First-principles data

DFT (PBEsol) gives O₉Pb₃SnTi₂ (P4/mmm) a mean atomic volume of 12.5 Å³/atom.
DFT (PBEsol) gives CdO₄Zn₃ (P3m1) (remark: doubtful: the gap is so narrow that the bands may be crossed or inverted) a calculated minimum direct band gap of 0.112 eV. Experimentally, CdO4Zn3 (alloy, P63mc) has a band gap of 2.46 eV (film, near-band-edge luminescence).
PET-OMat-S (machine-learned potential) predicts that AlGePt₆ (P4/mmm) (pressurized to 1.5 GPa) has a mean atomic volume of 15.2 Å³/atom.
Stillinger-Weber (force field) gives Cd₂Hg₂S₃Se (P3m1) (biaxially strained by -0.5% in the (112̄0) plane) an E_strain of 0.448 meV atom⁻¹ and a mean in-plane normal stress in the tension-positive convention of -0.568 GPa.
rigid-ion Morse (force field) predicts that MnNi3O4 (P2/m) (+2% biaxial strain in the (001) plane) has a mean atomic volume of 9.9 Å³/atom.
HSE06 hybrid DFT gives Ba₂HfO₆Ti (Fm3̄m) a calculated minimum direct band gap of 3.887 eV.
PET-OMat-S (machine-learned potential) gives Ga₃In₂N₅ (R3m) a K_0 of 140 GPa.
DFT (PBE) predicts that PbSi5Ge6 (P3m1) (-2% uniaxial strain along [0001]) has a unit-cell edge length a of 4.050 Å, a lattice constant c of 19.73 Å, a calculated density of 4.641 g/cm3, an average nearest-neighbour interatomic distance of 2.431 Å, a minimum first-shell distance around Ge of 2.383 Å and a maximum first-shell bond length around germanium of 2.736 Å.